* orthorhombic LaFe5P3 (space group Cmcm): PBEsol atomic volume 13 A^3/atom
* CuNiCoSnS4 (space group P21): r2SCAN+rVV10 atomic volume 16 A^3/atom
* trigonal ZnIn2SnO6 (space group P-3m1): r2SCAN+rVV10 atomic volume 12 A^3/atom
* hexagonal Zr2WN4 (space group P6_3/m): HSE06 atomic volume 12 A^3/atom
* MgSiO3 (space group Fddd): SCAN atomic volume 9 A^3/atom; vs expt.: MgSiO3 (Pbca): volume 10.41 Å³/atom (diffraction)
* trigonal FePdTeO6 (space group P312): r2SCAN+U atomic volume 11 A^3/atom
* orthorhombic ScGa2CrSe6 (space group Pmn2_1): r2SCAN+rVV10 atomic volume 25 A^3/atom
* hexagonal FeRu2Pd (space group P-6m2): r²SCAN atomic volume 14 A^3/atom
* monoclinic CaMnS2 (space group C2/c): r2SCAN+rVV10 atomic volume 20 A^3/atom
* monoclinic AgGeSiTe4 (space group C2/m): r2SCAN+rVV10 atomic volume 31 A^3/atom
* tetragonal ScTiCN (space group P4/mmm): r²SCAN atomic volume 11 A^3/atom
* triclinic S6O18 (space group P-1): r2SCAN+D4 atomic volume 13 A^3/atom; vs expt.: S6O18 (Pna21): volume 14.34 Å³/atom (diffraction)
* monoclinic V5WO15 (space group Cm): SCAN atomic volume 13 A^3/atom
* monoclinic Ru2O3(SO3) (space group P2_1): r2SCAN+rVV10 atomic volume 12 A^3/atom
* monoclinic FeVO2(OH)2 (space group Pm): r2SCAN+U atomic volume 8 A^3/atom
* monoclinic Zn2AuSbO6 (space group P2_1/c): r2SCAN+rVV10 atomic volume 12 A^3/atom
* monoclinic DyNiPtO4 (space group P2): r2SCAN+U atomic volume 13 A^3/atom
* monoclinic Y4As2Se3 (space group C2/m): r2SCAN+rVV10 atomic volume 27 A^3/atom
* FeTe2 (space group C2/m): r2SCAN+rVV10 atomic volume 22 A^3/atom; vs expt.: FeTe2 (Pnnm): volume 21.44 Å³/atom (diffraction)
* triclinic BaBiVO5 (space group P1): r2SCAN+rVV10 atomic volume 16 A^3/atom
* monoclinic Pt2TeSe4 (space group C2/m), no spin: r2SCAN+rVV10 atomic volume 23 A^3/atom
* NbVP2S6 (space group C2): r²SCAN atomic volume 21 A^3/atom
* In2TeSe5 (space group P21212): r2SCAN+rVV10 atomic volume 30 A^3/atom
* orthorhombic Bi2IrO7 (space group Cmmm): r2SCAN+rVV10 atomic volume 15 A^3/atom
* monoclinic NiCo3S4 (space group Cm): r2SCAN+rVV10 atomic volume 14 A^3/atom
* cubic VRh (space group Pm-3m): r2SCAN+rVV10 atomic volume 14 A^3/atom; vs expt.: VRh (P4/mmm): volume 13.58 Å³/atom (diffraction)
* tetragonal Fe2Pd3CuAl6 (space group P4/mmm): r²SCAN atomic volume 13 A^3/atom
* Ti2Pt3Ag (space group Pmma): r²SCAN atomic volume 16 A^3/atom
* cubic Rh3F4 (space group Pm-3n): r²SCAN atomic volume 14 A^3/atom
* orthorhombic RbCuPdF5 (space group Imma): r2SCAN+U atomic volume 16 A^3/atom; vs expt.: RbCuPdF5 (Pnma): volume 16.70 Å³/atom (diffraction)
* monoclinic CuPt2ScO6 (space group Pm): r²SCAN atomic volume 11 A^3/atom
* Sr2MgMn2P2O2 (space group P-3m1): r²SCAN atomic volume 19 A^3/atom